Computed values

Within DFT (r2SCAN), HfO4V (space group I41md, no. 109) (+1.5% uniaxial strain along [100]) is found to have a lattice constant c of 6.054 Å, a density of 7.224 g/cm³, a mean distance to the nearest neighbour of 1.939 Å, a shortest distance from V to its first shell of neighbours of 1.904 Å, a longest distance from V to its first shell of neighbours of 2.043 Å and a mean transverse strain of -0.185 %.

Within hybrid DFT (HSE06), BiF6Rh (space group R-3, no. 148) is found to have a lattice constant c of 14.69 Å, a density of 5.448 g/cm³ and a mean distance to the nearest neighbour of 2.011 Å.

BaCa3Sr2 (space group P4/mmm, no. 123) (-1% biaxial strain in the (100) plane) was studied in DFT (r2SCAN), where its lattice constant c equals 13.43 Å, its density equals 2.344 g/cm³, its mean distance to the nearest neighbour equals 4.032 Å, its shortest distance from Sr to its first shell of neighbours equals 4.009 Å, its longest distance from Sr to its first shell of neighbours equals 4.850 Å and its strain normal to the (100) plane equals 1.965 %.

Within DFT (r2SCAN), Ag5Cu3 (space group I4mm) (-3% uniaxial strain along [100]) is found to have a lattice constant c of 15.48 Å, a density of 10.05 g/cm³, a mean distance to the nearest neighbour of 2.647 Å, a shortest distance from Ag to its first shell of neighbours of 2.588 Å, a longest distance from Ag to its first shell of neighbours of 2.974 Å and a mean transverse strain of 1.315 %.

delafossite AgAlO2 (space group R-3m, no. 166) (-0.75% uniaxial strain along [11-20]) was studied in hybrid DFT (HSE06), where its lattice constant c equals 18.34 Å, its density equals 6.307 g/cm³, its mean distance to the nearest neighbour equals 1.961 Å, its shortest distance from O to its first shell of neighbours equals 1.914 Å, its longest distance from O to its first shell of neighbours equals 2.101 Å and its mean transverse strain equals 0.137 %. As measured, unstrained AgAlO2 (3-layer polytype, R-3m) has a = 2.887, c = 18.316 Å (powder XRD).

Al2RhTi2 (space group R3m, no. 160) was studied in DFT (PBEsol) (remark: doubtful), where its lattice constant c equals 32.58 Å.

Within HSE06+D3, Ga5H9 (space group I4mm) (at 2 GPa) (remark: doubtful: two programs disagree under rev-vdW-DF2) is found to have a lattice constant c of 5.692 Å.

AsIn4N2Sb (space group P-4m2, no. 115) (+1.5% uniaxial strain along [100]) was studied in DFT (r2SCAN), where its lattice constant c equals 11.57 Å, its density equals 6.247 g/cm³, its mean distance to the nearest neighbour equals 2.362 Å, its shortest distance from As to its first shell of neighbours equals 2.576 Å, its longest distance from As to its first shell of neighbours equals 2.579 Å and its mean transverse strain equals -0.606 %.